First-principles data

Q: What does evGW0@r2SCAN give for CsNa2Sb (space group Fm-3m)?
A: The calculated lowest direct bandgap is 2.041 eV.

Task: estimate the DD-r2SCANH result for Rb2SiH5F (space group I4mm).
Answer: calculated lowest direct bandgap 5.945 eV

Q: What does HSE06+D3 give for orthorhombic GeH$_{2}$ClI (space group Pna2$_{1}$) (at 8 GPa)?
A: The calculated lowest direct bandgap is 4.242 eV.

Task: estimate the DFT-PBEsol result for orthorhombic BaPbTi$_{2}$O$_{6}$ (space group Amm2) (+2.4% uniaxial strain along [010], other dimensions held).
Answer: calculated lowest direct bandgap 2.623 eV

Task: estimate the hybrid DFT (HSE06) result for orthorhombic LiAgAl$_{2}$Sn$_{2}$Se$_{8}$ (space group Imm2).
Answer: calculated lowest direct bandgap 0.953 eV

Task: estimate the DD-r2SCANH result for MgCdSe2 (space group Amm2) (+1% biaxial strain in the (100) plane).
Answer: calculated lowest direct bandgap 2.878 eV and median photon energy hν for optical transitions 7.163 eV

In experiments on Al4SiC4 (P63mc), the smallest direct gap is 3.2 eV (hexagonal wurtzite-type Al4SiC4, phase modulated spectroscopic ellipsometry).
Task: estimate the WC result for hexagonal Al$_{4}$SiC$_{4}$ (space group P6$_{3}$mc).
Answer: calculated lowest direct bandgap 1.715 eV

Task: estimate the GW (G₀W₀@PBE) result for defect zinc-blende Si$_{3}$P$_{4}$.
Answer: calculated lowest direct bandgap 1.027 eV

Q: What does DFT (LDA) give for Sr4ZnCdSi4O2S12 (space group P-4)?
A: The calculated lowest direct bandgap is 3.164 eV.

Q: What does GW (G₀W₀@HSE06) give for rhombohedral Ga$_{3}$AlN$_{3}$P (space group R3m) (-1.5% biaxial strain in the (0001) plane, other dimensions held)?
A: The calculated lowest direct bandgap is 1.273 eV.

Task: estimate the M06-2X result for triclinic C$_{11}$H$_{20}$N$_{2}$O$_{3}$ (space group P1).
Answer: calculated lowest direct bandgap 9.003 eV

Q: What does GFN1-xTB (tight binding) give for rhombohedral ordered Mo$_{0.5}$W$_{0.5}$S$_{1.5}$Se$_{0.5}$ (space group R3m) (remark: doubtful: it relaxed to a cell whose proportions differ from the given one's by over 8%)?
A: The calculated lowest direct bandgap is 1.645 eV.

Q: What does B1WC give for cubic double perovskite ScPb$_{2}$TaO$_{6}$ (remark: doubtful: the step to a band edge, which was taken from another method's bands, may not hold here)?
A: The calculated lowest direct bandgap is 3.935 eV.

Task: estimate the DFT (r2SCAN) result for cubic Cs$_{2}$AgSbF$_{6}$ (space group Fm-3m).
Answer: calculated lowest direct bandgap 3.483 eV

Q: What does HSEsol give for monoclinic AgZnGaSe$_{3}$ (space group Cm) (+1% uniaxial strain along [010])?
A: The calculated lowest direct bandgap is 0.988 eV.

Task: estimate the vdW-DF2 result for tetragonal ordered Ba$_{0.25}$Ca$_{0.75}$MgPH (space group I4mm).
Answer: calculated lowest direct bandgap 1.411 eV

Q: What does HSE06+D3 give for triclinic ZrS$_{2}$I$_{2}$ (space group P-1) (+1.5% biaxial strain in the (001) plane, other dimensions held)?
A: The calculated lowest direct bandgap is 2.213 eV, the E(ε) − E(0) is 2.726 meV/atom and the mean in-plane normal stress in the tension-positive convention is 0.932 GPa.

Q: What does hybrid DFT (HSE06) give for orthorhombic Cd$_{2}$SbPO$_{6}$ (space group Cmcm)?
A: The calculated lowest direct bandgap is 4.012 eV and the directional harmonic mean hole mass ⟨1/m$_{h}$*⟩⁻¹ is 3.909 m_0.

Q: What does hybrid DFT (HSE06) give for ZnO2 (space group Pa-3)?
A: The calculated lowest direct bandgap is 4.534 eV and the median photon energy hν for optical transitions is 11.96 eV.

Task: estimate the HSE06+D3(BJ) result for triclinic C$_{12}$H$_{10}$N$_{2}$Te$_{2}$ (space group P1).
Answer: calculated lowest direct bandgap 2.486 eV

Task: estimate the RS-DDH result for monoclinic ordered K$_{0.5}$Rb$_{2.5}$AgBr$_{2}$ (space group C2/m) (-1.5% uniaxial strain along [100]).
Answer: calculated lowest direct bandgap 3.291 eV

Task: estimate the r2SCAN+D3(BJ) result for monoclinic ordered Al$_{2}$SSe$_{1.5}$Te$_{0.5}$ (space group Pm).
Answer: calculated lowest direct bandgap 0.921 eV

Q: What does r2SCAN+D3(BJ) give for C9H8BrNTe (space group P-1)?
A: The calculated lowest direct bandgap is 1.171 eV.

Task: estimate the optB86b-vdW result for monoclinic C$_{6}$H$_{22}$N$_{2}$O$_{6}$P$_{2}$ (space group P2$_{1}$/c).
Answer: calculated lowest direct bandgap 6.509 eV